DFT results

r2SCAN+D3(BJ) gives C₈H₁₂Cl₄N₄O₂V₂ (No. 2) a unit cell dimension a of 6.739 Å, a lattice parameter b of 7.782 Å, a c lattice constant of 8.606 Å, a density ρ of 1.775 g/cm3, an average nearest-neighbor distance of 1.326 Å and a shortest center-to-vertex distance in the Cl coordination polyhedron of 2.342 Å. In experiments on it, a = 7.024, b = 8.139, c = 8.712 Å (single crystal, 120 K, single-crystal X-ray diffraction, on the paper's own axes).

PET-OMat-S (machine-learned potential) predicts that B2 Co3 Mo1 (No. 191) has a G_VRH of 132.6 GPa, a Hill-averaged Young's modulus of 339.0 GPa, a c11 of 387.7 GPa, a c12 of 152.1 GPa, a c13 of 200.5 GPa and a c33 of 422.7 GPa.

PET-OMat-S (machine-learned potential) gives Hf1 N5 Nb4 (No. 12) a B0 of 269 GPa.

HSE06 gives B1 O2 Se1 Y1 (No. 36) (+2.4% strain along the [010] axis, no transverse cell relaxation) a theoretical minimum direct band gap of 3.875 eV, an elastic strain energy of 2.147 meV/atom and a σ (uniaxial, tension positive) of 1.687 GPa.